## Ba4Sc2Co2O9 in Fmmm
PBE+U results
ΔEf: -2.92 eV per atom

## Cd6S3SeTe2 in P3m1
r²SCAN+D3(BJ) results
remark: doubtful: it includes the strain energy of another functional's geometry
ΔEf: -0.65 eV per atom

## gray selenium (Se)
PBE+D3(BJ) results
theoretical smallest direct gap: 0.505 eV
measured: smallest direct gap = 1.95 eV (at an unstated temperature)

## ordered Ba0.5Sr0.5MnO3 in Fm-3m
PET-OMat-S (machine-learned potential) results
remark: not the ground state
volume per atom: 12.3 A^3/atom

## CoNi2Cu in P4mm, -2% biaxial strain in the (001) plane
PBE results
electronic DOS in a window of about ±0.2 eV centered on the Fermi energy: 1.123 states/eV per atom
average vF: 2.579 10⁵ m/s
spin polarization near EF: -63.17 %
largest atomic spin magnetic moment: 1.693 Bohr magnetons
strain-induced change in total energy: 6.817 meV atom⁻¹
half-trace of the in-plane stress tensor (compression negative): -5.033 GPa

## zirconium disulfide, free-standing 2D crystal
LDA (VWN) results
theoretical bandgap energy: 0.96 eV

## Os2FeSn in Fm-3m
PBEsol results
elastic tensor component C12: 202.7 GPa
elastic tensor component C44: 120.1 GPa
largest atomic spin magnetic moment: 2.981 Bohr magnetons
Poisson's ratio from the Hill-averaged bulk and shear moduli: 0.330
speed of sound (longitudinal, polycrystalline): 4.901 km s⁻¹
isotropic aggregate VS: 2.470 km s⁻¹

## HCdSeCl in P63mc
PET-OMat-S (machine-learned potential) results
volume per atom: 25.0 A^3/atom

## BeHg3Zn2Te6 in Cm
PET-MAD-S 1.6+D3(BJ) (machine-learned potential) results
modulus of rigidity (Hill average): 17.76 GPa
polycrystalline Young's modulus (Hill): 47.19 GPa
Poisson's ratio from the Hill-averaged bulk and shear moduli: 0.328
speed of sound (longitudinal, polycrystalline): 3.176 km s⁻¹
isotropic aggregate VS: 1.606 km s⁻¹
θD from elastic constants: 172.0 K

## hafnia in P42/nmc
HSEsol results
theoretical bandgap energy: 6.21 eV
measured: HfO2 (phase not stated): band gap = 6.0 eV (gate oxide)

## La2Ti2O7 in Cmc21
PBEsol results
longest La–X distance (X = first-shell neighbor): 3.050 Å

## copper dialuminide in I4/mmm, same cell size and shape as RuAl2
PBE results
mean nearest-neighbour (NN) spacing: 2.606 Å
mean Cu-site bond distance (CN = 14): 2.803 Å